- TiCoGe in P-6m2: PBEsol volume 13 Å³ per atom
- BaAu2Sn2 in P21/m: BEEF-vdW volume 28 Å³ per atom; vs measured: BaAu2Sn2 (P4/nmm): volume = 25.76 Å³/atom (273 K, diffraction)
- LiScPtSn in F-43m, +2% equibiaxial strain in (001): TPSS volume 17 Å³ per atom
- AgCuSc2Se4 in I-42m, ε_[001] = -0.75%, uniaxial: PET-OMAD-S (machine-learned potential) volume 25 Å³ per atom
- Zr3Ru6SnGe2 in Immm: PBEsol volume 15 Å³ per atom
- LuScAs2O8 in I-4: Hartree-Fock volume 11 Å³ per atom
- eta-Ti3N2 in R-3m: PBEsol volume 11 Å³ per atom
- ZnCd4SSeTe3 in Cm: r2SCAN volume 30 Å³ per atom